Computed values

Ca7MgZr8(BO3)16 [R-3] was studied in PBE0, where its density equals 3.67 g/cm³ and its energy above competing phases equals 18 meV/atom.

The (11-21) surface of Fe2P-type Pt2Ge [P-62m] was studied in r²SCAN, where its surface energy equals 1.2 J/m².

Within RPBE, La₄InTe₃(001) [I4/mmm] is found to have an adsorption energy of H by RPBE of -0.18 eV, an adsorption energy of OH by RPBE of -1.35 eV and an adsorption energy of H less that of OH by RPBE of 1.17 eV.

Within r²SCAN, rock salt PbS is found to have a net magnetic moment of 0.0 μB per atom.

Within r²SCAN, Cu₆₄Be [Fm-3m] (nonmagnetic calculation) is found to have a volume of 11 Å³ per atom.

ordered Hg₀.₇₅Cd₀.₂₅S [I-42m] was studied in HSE06+D3, where its volume equals 25 Å³ per atom.

Within r2SCAN+rVV10, Sc2Co3Al [R-3m] is found to have a shear modulus of 54 GPa and a Young's modulus of 141 GPa.

Rh₃₁Sb [Pm-3m] was studied in r²SCAN, where its net magnetic moment equals 0.0 μB per atom.

Within r2SCAN+rVV10, TiSi₂O₆ [C2/c] is found to have a volume of 13 Å³ per atom.

SnGeSe2 [Pmc21] was studied in r2SCAN+rVV10, where its net magnetic moment equals 0.0 μB per atom.

Within r²SCAN, SrBrCl [F-43m] is found to have a volume of 31 Å³ per atom.

YBi₁₆Sc₁₅O₄₈ [R3] was studied in r2SCANh, where its net magnetic moment equals 0.0 μB per atom.

Sr₂Si₅N₈ [Pmn2₁] was studied in r²SCAN, where its shear modulus equals 97 GPa and its Young's modulus equals 245 GPa.

Within r²SCAN, LaPd₈Cu₄ [I4/mmm] is found to have a density of 10.44 g/cm³, an energy above competing phases of -3 meV/atom, a cohesive energy of 4.36 eV/atom and a states at Fermi level of 0.37 per eV per atom.

LiBSe₂(110) [I-42d] was studied in r²SCAN, where its surface energy equals 0.3 J/m².

Sc3GaO6 [R-3] was studied in r2SCAN+rVV10, where its depth of the self-trapped hole's level equals 1.52 eV and its hole self-trapping energy equals 0.44 eV.

Zr7ReO16 [P1] was studied in r²SCAN, where its net magnetic moment equals 0.0 μB per atom.

Within r²SCAN, Ni₇B₃(21-31) [P6₃mc] (nonmagnetic calculation) is found to have a surface energy of 2.5 J/m².

A neutral Sr vacancy in SrAuSi3 [I4mm] was studied in r²SCAN, where its change of the net moment by a vacancy equals 0.00 μB.

Mg₁₇TlAl₁₁(110) [Cm] was studied in r²SCAN, where its adsorption energy of whole NH3 in r2SCAN equals -0.93 eV.

SrSn₃Se₄ [Pm] was studied in r²SCAN, where its electronic permittivity by r2SCAN equals 13.34.

ZnGeAsP [Cc] was studied in r²SCAN, where its net magnetic moment equals 0.0 μB per atom.

Within r²SCAN, SrEr₂O₄ [Pnma] is found to have an electronic permittivity by r2SCAN of 3.84.

Within r2SCAN+rVV10, Ca₄CoO₆(02-21) [R-3c] is found to have a surface energy of 1.4 J/m².

Within r²SCAN, Sm₂RhGe₃ [Fmmm] is found to have a volume of 21 Å³ per atom.

Within r²SCAN, ZrNiGe₂(112) [P4/nmm] is found to have a surface energy of 1.6 J/m².

Within HSE06, CsC₂AsH₆Se₂ [C2/c] is found to have a volume of 20 Å³ per atom. Experiment gives it a volume of 18.13 Å³/atom (292 K, diffraction).

Lu₂MnZrO₆ [P2₁/c] was studied in r2SCAN+U, where its largest atomic moment equals 4.14 μB, its magnetisation equals 0.00 T and its lead of parallel spins over the best other order equals -2 meV per magnetic atom.

Within r2SCAN+U, a neutral O vacancy (Vac_O) in Sr₂VO₃ [P-3m1] (O-rich) is found to have a formation energy of 6.6 eV.

LuAg₁₆B₁₅Se₃₂(102) [I-4] was studied in r²SCAN, where its surface energy equals 0.2 J/m².

Within r²SCAN, Pd₃Te₂ [Ibam] is found to have a density of 9.53 g/cm³, an energy above competing phases of 60 meV/atom, a cohesive energy of 3.71 eV/atom and a states at Fermi level of 0.59 per eV per atom. When Pd3Te2 (Rh3Te2 type, Cmcm) is measured, the density is 9.87 g/cm³ (X-ray density, X-ray diffraction).

A neutral Nd vacancy (V_Nd) in Nd₄MgIr [F-43m] (Nd-rich) was studied in r²SCAN, where its formation energy equals 1.9 eV.